Formula, Space group, Case, Method, Atomic volume [Å3/atom], experiment
ZnCdTe2, P-4m2, at 3 GPa, bond-order (force field), 29, -
BaSr2Ti3O9, P-3m1, +2.25% biaxial strain in the (0001) plane, DFT (PBEsol), 12, -
Al8Fe4Sm, I4/mmm, -, DFT (PBE), 15, -
NbTa2N3, P-6, -, DFT (PBEsol), 11, -
ZrSe2, Pca21, -, PET-OMAD-S (machine-learned potential), 22, -
FePb2O3, Immm, -, DFT (PBE), 16, -
ordered ZnS0.25Se0.5Te0.25, P3m1, -, PET-OMat-S (machine-learned potential), 24, -
BaAl2ZrO6, P4/mmm, -, SevenNet-l3i5 (machine-learned potential), 11, -
Ge2Au2Te5, P-3m1, "P-3m1 site ordering, fraction of unlike pairs = 0%", PET-MAD-S 1.6 (machine-learned potential), 26, -
ordered Ba0.5Sr0.5Hf0.5Ti0.5O3, F-43m, under biaxial strain of -1.5% in the (001) plane, MACE-MPA-0 (machine-learned potential), 13, -
GaInO3, R3c, -, MACE-MPA-0+D3(BJ) (machine-learned potential), 11, GaInO3 (P63/mmc): volume 11.42 Å³/atom (diffraction)
Ba2CaWO6, Fm-3m, -, PET-OMat-S (machine-learned potential), 15, Ba2CaWO6 (I4/m): volume 14.76 Å³/atom (diffraction)
MoTaN2, Imm2, -, DFT (PBE), 11, -
WVN2, Amm2, -, PET-MAD-S 1.6 (machine-learned potential), 9, -
ordered Ge1.5Si1.5N4, Cc, under biaxial strain of +2% in the (010) plane, PET-OMAD-S+D3(BJ) (machine-learned potential), 12, -
CuAl, R-3m, under biaxial strain of +2.4% in the (10-10) plane, PET-MAD-S 1.6 (machine-learned potential), 14, unstrained CuAl (C2/m): volume 14.03 Å³/atom (diffraction)
Bi2Mg2Ca, P-3m1, +3% [0001] uniaxial strain, DFT (PBEsol), 30, "unstrained Bi2Mg2Ca (P-3m1): volume 29.57 Å³/atom (173 K, diffraction)"
lead(II) oxide (PbO), P63/mmc, -, optB88-vdW, 18, "PbO (P4/nmm): volume 19.65 Å³/atom (30 K, diffraction)"
ordered GaP0.5Sb0.5, P-4m2, under biaxial strain of +1% in the (001) plane, DFT (PBEsol), 24, -
zinc-blende InAs, F-43m, -, r2SCAN meta-GGA, 28, volume 27.79 Å³/atom (diffraction)
Al3Sc4N7, R-3m, under biaxial strain of +1% in the (0001) plane, r2SCAN meta-GGA, 10, -
lithium metaborate (LiBO2), P21/c, -, DFT (PBEsol), 9, volume 9.26 Å³/atom (diffraction)
lithium fluoride (LiF), Fm-3m, +1% [001] uniaxial strain, DFT (PBE), 8, unstrained LiF (Fm-3m): volume 8.17 Å³/atom (diffraction)
LiSbSe2, I41/amd, +1.5% biaxial strain in the (100) plane, r2SCAN meta-GGA, 24, -
Gd3TiC, Pm-3m, -, SevenNet-0 (machine-learned potential), 25, -
rhombohedral lithium niobate, R3c, -, PET-OMat-S (machine-learned potential), 11, "volume 10.62 Å³/atom (293 K, diffraction)"
gamma′-Ni3Ti, -, -, DFT (PBEsol), 11, Ni3Ti (P63/mmc): volume 11.67 Å³/atom (diffraction)
Na7InO4, Cmmm, -, DFT (PBE), 18, -
ordered Ta0.5Nb0.5C, P-6m2, +3% [11-20] uniaxial strain, DFT (PBEsol), 13, -
NiCoFe2, P4/mmm, under biaxial strain of +0.5% in the (100) plane, PET-OMat-S (machine-learned potential), 11, -
TaSi7C8, R3m, -, DFT (PBE), 11, -
AlGa3N3P, P3m1, under biaxial strain of +1.5% in the (0001) plane, DFT (PBE), 14, -